| compound | symmetry | case | functional | remark | result | measured |
|---|---|---|---|---|---|---|
| WMo3Se3Te5 | P1 | neutral Se vacancy (site 3 of 3), 24-atom cell | HSE06 hybrid DFT | - | calculated widest gap near the Fermi level 0.692 eV; calculated gap between filled and empty levels 0.692 eV | - |
| zinc blende ZnTe | - | arsenic-for-zinc substitution, 1 in 27 | r²SCAN0 | - | calculated widest gap near the Fermi level 1.290 eV; largest spin moment on one atom 0.242 μB | undoped ZnTe (zincblende, F-43m): band gap = 2.3 eV |
| Na2AcBiSe4 | P2/m | neutral O interstitial, 32-atom cell | HSE12s | - | calculated widest gap near the Fermi level 1.987 eV; calculated gap between filled and empty levels 1.987 eV | - |
| Gd2Sn2O7 | Fd-3m | Si substituting for O (next to 4 Gd), 1 in 28 | DSH | doubtful | calculated widest gap near the Fermi level 1.839 eV | undoped Gd2Sn2O7 (Fd-3m): band gap = 4.9 eV (experimental value quoted from Pei et al.) |
| ScAlN2 | P2/m | - | DFT-LDA | - | calculated widest gap near the Fermi level 0.614 eV; calculated gap between filled and empty levels 0.614 eV | - |
| In3Ga2Al3As8 | #16 | - | optB88-vdW | - | calculated widest gap near the Fermi level 0.534 eV; calculated gap between filled and empty levels 0.534 eV | - |
| SrSnHf2O6 | #146 | neutral oxygen vacancy defect (next to 2 Hf and 1 Sn), 30-atom cell | sX-LDA | doubtful | calculated widest gap near the Fermi level 1.826 eV | - |
| ordered Sr0.75Ca0.25O | #221 | phosphorus-for-oxygen substitution (next to 2 Ca and 4 Sr), 1 in 16 | r²SCAN+D3(BJ)-ATM | - | calculated widest gap near the Fermi level 1.995 eV; calculated gap between filled and empty levels 0.398 eV | - |